Computed values

La5Ag2Sb [I4/mcm] | r2SCAN+rVV10 | site magnetic moment (max.) 0.15 Bohr magnetons | saturation magnetization 0.07 T | abs(P(EF)) 2 % | energy of the lowest non-ferromagnetic order relative to the ferromagnetic state 6 meV per magnetic atom
IrPdO4 [#10] | r2SCAN | site magnetic moment (max.) 0.42 Bohr magnetons | saturation magnetization 0.00 T | abs(P(EF)) 0.00 % | energy of the lowest non-ferromagnetic order relative to the ferromagnetic state -14 meV per magnetic atom
Au4Ti5 [#129] | r2SCAN | site magnetic moment (max.) 0.80 Bohr magnetons | saturation magnetization 0.00 T | abs(P(EF)) 0.00 % | energy of the lowest non-ferromagnetic order relative to the ferromagnetic state -9.7 meV per magnetic atom
KRh3O6 [P63/m] | r2SCAN (remark: the magnetic order is undecided) | site magnetic moment (max.) 0.14 Bohr magnetons | saturation magnetization 0.06 T | abs(P(EF)) 53 % | energy of the lowest non-ferromagnetic order relative to the ferromagnetic state 3 meV per magnetic atom
AlFePt2 [#139] | r2SCAN | site magnetic moment (max.) 3.18 Bohr magnetons | saturation magnetization 0.71 T | abs(P(EF)) 37 % | energy of the lowest non-ferromagnetic order relative to the ferromagnetic state 43 meV per magnetic atom
Ir5FeLa4 [#5] | r2SCAN (remark: the magnetic order is undecided) | site magnetic moment (max.) 3.13 Bohr magnetons | saturation magnetization 0.00 T | abs(P(EF)) 0.00 % | energy of the lowest non-ferromagnetic order relative to the ferromagnetic state -3 meV per magnetic atom
La2MnTaO6 [P21/c] | r2SCAN | site magnetic moment (max.) 4.09 Bohr magnetons | saturation magnetization 0.35 T | energy of the lowest non-ferromagnetic order relative to the ferromagnetic state 32 meV per magnetic atom
WNbO5 [#12] | r2SCAN+U | site magnetic moment (max.) 0.36 Bohr magnetons | energy of the lowest non-ferromagnetic order relative to the ferromagnetic state -0.8 meV per magnetic atom
Ta2NiO6 [#60] | r2SCAN+U | site magnetic moment (max.) 1.71 Bohr magnetons | saturation magnetization 0.00 T | energy of the lowest non-ferromagnetic order relative to the ferromagnetic state -4 meV per magnetic atom; vs experimental value: Ta2NiO6 (P42/mnm): ordered moment = 1.6 μB (for Ni, 1.5 K, neutron powder diffraction)
PdNi5 [#65] | r2SCAN | site magnetic moment (max.) 0.86 Bohr magnetons | saturation magnetization 0.71 T | abs(P(EF)) 77 % | energy of the lowest non-ferromagnetic order relative to the ferromagnetic state 82 meV per magnetic atom
Sn7Ge24MoSbTe31 [#160] | r2SCAN+rVV10 (remark: the magnetic order is undecided) | site magnetic moment (max.) 2.24 Bohr magnetons | saturation magnetization 0.02 T | energy of the lowest non-ferromagnetic order relative to the ferromagnetic state 0.0 meV per magnetic atom
Gd3Mg2Si3O11N [F222] | r2SCAN (remark: the magnetic order is undecided) | site magnetic moment (max.) 6.88 Bohr magnetons | saturation magnetization 0.18 T | energy of the lowest non-ferromagnetic order relative to the ferromagnetic state 0.0 meV per magnetic atom
V7S13 [#147] | r2SCAN (remark: the magnetic order is undecided) | site magnetic moment (max.) 1.80 Bohr magnetons | saturation magnetization 0.29 T | abs(P(EF)) 100 % | energy of the lowest non-ferromagnetic order relative to the ferromagnetic state 5 meV per magnetic atom
Ti2ThRbO6 [#221] | r2SCAN (remark: the magnetic order is undecided) | site magnetic moment (max.) 0.34 Bohr magnetons | saturation magnetization 0.10 T | abs(P(EF)) 97 % | energy of the lowest non-ferromagnetic order relative to the ferromagnetic state 2 meV per magnetic atom
TaNi2Os [P4/mmm] | r2SCAN (remark: the magnetic order is undecided) | site magnetic moment (max.) 0.21 Bohr magnetons | saturation magnetization 0.10 T | abs(P(EF)) 43 % | energy of the lowest non-ferromagnetic order relative to the ferromagnetic state 2.8 meV per magnetic atom
K3ZnW2O9 [Cmme] | r2SCAN+U | site magnetic moment (max.) 0.82 Bohr magnetons | saturation magnetization 0.00 T | energy of the lowest non-ferromagnetic order relative to the ferromagnetic state -4 meV per magnetic atom
ZnCo2 [#11] | r2SCAN | site magnetic moment (max.) 1.87 Bohr magnetons | saturation magnetization 1.14 T | abs(P(EF)) 56 % | energy of the lowest non-ferromagnetic order relative to the ferromagnetic state 51.2 meV per magnetic atom
LiFePt2 [P4/mmm] | r2SCAN | site magnetic moment (max.) 3.45 Bohr magnetons | saturation magnetization 0.88 T | abs(P(EF)) 48 % | energy of the lowest non-ferromagnetic order relative to the ferromagnetic state 5 meV per magnetic atom
Al8V7O24(PO4) [P1] | HSE06 (remark: the magnetic order is undecided) | site magnetic moment (max.) 1.40 Bohr magnetons | saturation magnetization 0.18 T | energy of the lowest non-ferromagnetic order relative to the ferromagnetic state 0.0 meV per magnetic atom
NbCo6Te4 [#123] | r2SCAN | site magnetic moment (max.) 1.80 Bohr magnetons | saturation magnetization 0.00 T | abs(P(EF)) 0.00 % | energy of the lowest non-ferromagnetic order relative to the ferromagnetic state -27 meV per magnetic atom
Mn4GeAs3 [#221] | r2SCAN | site magnetic moment (max.) 3.96 Bohr magnetons | saturation magnetization 1.25 T | abs(P(EF)) 60 % | energy of the lowest non-ferromagnetic order relative to the ferromagnetic state 37 meV per magnetic atom
RhNi4 [#87] | r2SCAN | site magnetic moment (max.) 0.88 Bohr magnetons | saturation magnetization 0.82 T | abs(P(EF)) 74 % | energy of the lowest non-ferromagnetic order relative to the ferromagnetic state 88 meV per magnetic atom
Ni2FeTe [#63] | r2SCAN | site magnetic moment (max.) 3.16 Bohr magnetons | saturation magnetization 0.78 T | abs(P(EF)) 24 % | energy of the lowest non-ferromagnetic order relative to the ferromagnetic state 11 meV per magnetic atom
ScZr2Al [I4/mmm] | r2SCAN | site magnetic moment (max.) 0.24 Bohr magnetons | saturation magnetization 0.00 T | abs(P(EF)) 0.00 % | energy of the lowest non-ferromagnetic order relative to the ferromagnetic state -9 meV per magnetic atom
CoFe5HfSc2 [#164] | r2SCAN | site magnetic moment (max.) 2.57 Bohr magnetons | saturation magnetization 0.92 T | abs(P(EF)) 19 % | energy of the lowest non-ferromagnetic order relative to the ferromagnetic state 121 meV per magnetic atom
RuErEuH6 [#216] | r2SCAN (remark: 4f moments left out) | site magnetic moment (max.) 6.66 Bohr magnetons | saturation magnetization 0.91 T | abs(P(EF)) 28 % | energy of the lowest non-ferromagnetic order relative to the ferromagnetic state 22 meV per magnetic atom
Sc2CoAl3 [P63/mmc] | r2SCAN | site magnetic moment (max.) 0.61 Bohr magnetons | saturation magnetization 0.03 T | abs(P(EF)) 7 %
Al19Cu6Se32 [#111] | r2SCAN (remark: the magnetic order is undecided) | site magnetic moment (max.) 0.09 Bohr magnetons | saturation magnetization 0.01 T | abs(P(EF)) 58 %
Zr11C8 [#12] | r2SCAN (remark: the magnetic order is undecided) | site magnetic moment (max.) 0.08 Bohr magnetons | saturation magnetization 0.04 T | abs(P(EF)) 24 %
Tc3Ge [P63/mmc] | r2SCAN (remark: the magnetic order is undecided) | site magnetic moment (max.) 0.45 Bohr magnetons | saturation magnetization 0.00 T | abs(P(EF)) 0.00 % | energy of the lowest non-ferromagnetic order relative to the ferromagnetic state -3 meV per magnetic atom
CrNaF6 [#132] | r2SCAN+U+rVV10 (remark: the magnetic order is undecided) | site magnetic moment (max.) 0.87 Bohr magnetons | saturation magnetization 0.00 T | energy of the lowest non-ferromagnetic order relative to the ferromagnetic state -1 meV per magnetic atom
Mg7Hg24MoNSe31 [R3m] | r2SCAN+rVV10 (remark: the magnetic order is undecided) | site magnetic moment (max.) 0.73 Bohr magnetons | saturation magnetization 0.00 T | abs(P(EF)) 0.00 % | energy of the lowest non-ferromagnetic order relative to the ferromagnetic state -1 meV per magnetic atom